[PBEsol+D3(BJ)] cubic perovskite CsF3Hg, under biaxial strain of -2.4% in the (111) plane: volume per atom = 18.0 A^3/atom; vs measured: unstrained CsF3Hg (Pm-3m): volume = 19.09 Å³/atom (diffraction)
[HSE06 hybrid DFT] AsB5N2PSb in Cm: volume per atom = 10.4 A^3/atom
[DFT (PBEsol)] ordered Mg0.4Hg0.2Zn0.4Se in I-4m2, P = 0.5 GPa: volume per atom = 24.8 A^3/atom
[SCAN] Ti4C2AsP in P-6m2: volume per atom = 12.9 A^3/atom
[r2SCAN meta-GGA] MgZnSn2Se3Te in Cm: volume per atom = 28.1 A^3/atom
[MACE-MPA-0 (machine-learned potential)] AlNb2 in I4/mmm: volume per atom = 17.4 A^3/atom
[PET-OMat-S (machine-learned potential)] Al2Cr3Ti in P4/mmm: volume per atom = 14.3 A^3/atom
[r2SCAN+rVV10+SOC] W3Ti in Pmm2: volume per atom = 16.0 A^3/atom
[HSE06 hybrid DFT] BaSrNCl in R3m: volume per atom = 25.3 A^3/atom
[PET-OMat-S (machine-learned potential)] alpha-gallium oxide, uniaxial [1-100] strain of +4.5%: volume per atom = 10.3 A^3/atom; vs measured: unstrained Ga2O3 (C2/m): volume = 10.44 Å³/atom (273 K, diffraction)
[rVV10] rhombohedral Bi2Te3 in R-3m, +1.5% uniaxial strain along [11-20]: volume per atom = 36.3 A^3/atom; vs measured: unstrained Bi2Te3 (R-3m): volume = 33.87 Å³/atom (diffraction)
[HSE06 hybrid DFT] AgAuLi6O2 in P-6m2: volume per atom = 15.6 A^3/atom
[BEEF-vdW] Mg5SSe4 in I4/mmm, +0.75% biaxial strain in the (001) plane: volume per atom = 20.7 A^3/atom
[mBEEF] GeO8SrTa2 in C2/m: volume per atom = 15.4 A^3/atom
[r2SCAN meta-GGA] Cu3Ti in Pm-3m: volume per atom = 13.1 A^3/atom
[DFT (PBEsol)] CuNi2 in P-3m1: volume per atom = 10.6 A^3/atom
[PET-OMat-S (machine-learned potential)] iron monosilicide (FeSi) in Pm-3m: volume per atom = 10.5 A^3/atom
[r2SCAN meta-GGA] SrNi2Si2 in I4/mmm, -1.2% biaxial strain in the (001) plane: volume per atom = 16.6 A^3/atom
[MACE-MPA-0 (machine-learned potential)] MgO8SnSrTi2 in Cm: volume per atom = 13.1 A^3/atom
[HSE06 hybrid DFT] Ni2AuIn in P4/mmm: volume per atom = 14.4 A^3/atom
[MACE-MPA-0 (machine-learned potential)] cadmium metastannate (CdSnO3) in P21/m, uniaxial [010] strain of -2.25%: volume per atom = 15.5 A^3/atom
[PET-OMAD-S (machine-learned potential)] Al3Zr in P4/mmm: volume per atom = 17.8 A^3/atom; vs measured: Al3Zr (I4/mmm): volume = 17.28 Å³/atom (diffraction)
[MS-PBEl] AsCaGaO in P63mc: volume per atom = 19.5 A^3/atom
[PBEsol+D3(BJ)-ATM] ordered In0.5Al0.5Sb0.25As0.75 in P-4m2: volume per atom = 26.0 A^3/atom